PET-OMat-S (machine-learned potential) gives Ag2CuSiSSe3 [Cm] an atomic volume of 23.0 A^3/atom. r2SCAN predicts that monoclinic Sr₂PdPtAs₂ [Pc] has an atomic volume of 23.3 A^3/atom. rVV10 predicts that trigonal HfZr₂S₆ [P3̄1m] has an atomic volume of 23.0 A^3/atom. PBEsol gives rhombohedral Hf₂Ti₃Ir [R3̄m] an atomic volume of 17.5 A^3/atom. BLYP gives Sc2Co [I4/mcm] an atomic volume of 19.1 A^3/atom. As measured, Sc2Co (I4/mcm) has a volume of 19.04 Å³/atom (diffraction). PBEsol predicts that orthorhombic WAu₂ [Immm] has an atomic volume of 16.3 A^3/atom. r2SCAN predicts that monoclinic Ca₂ZnO₃ [Cc] has an atomic volume of 15.3 A^3/atom. PET-MAD-S 1.6+D3(BJ) (machine-learned potential) gives CsGeSb [P3m1] an atomic volume of 35.4 A^3/atom. PET-OMat-S (machine-learned potential) gives tetragonal magnesium dibromide (MgBr₂) [I4̄2d] an atomic volume of 37.8 A^3/atom. r²SCAN+rVV10 gives tetragonal CoMn [P4/mmm] an atomic volume of 11.9 A^3/atom. PBEsol predicts that rhombohedral zinc germanium diarsenide (ZnGeAs₂) [R3m] has an atomic volume of 22.5 A^3/atom. Experimentally, ZnGeAs2 (I-42d) has a volume of 22.40 Å³/atom (diffraction). HISS gives CaPdAg4 [F-43m] an atomic volume of 19.8 A^3/atom. SOGGA gives monoclinic In₅AsSb₄ [Cm] an atomic volume of 32.9 A^3/atom. HSE06 gives tetragonal BeOsSi [I4mm] an atomic volume of 11.2 A^3/atom. optB86b-vdW predicts that orthorhombic Ta₂TiWSi₄ [Pmm2] has an atomic volume of 15.4 A^3/atom. r2SCAN predicts that YInO3 [Pnma] (-1.5% biaxial strain in the (001) plane) has an atomic volume of 12.7 A^3/atom. In experiments on unstrained YInO3 (P63cm), the volume is 13.86 Å³/atom (diffraction).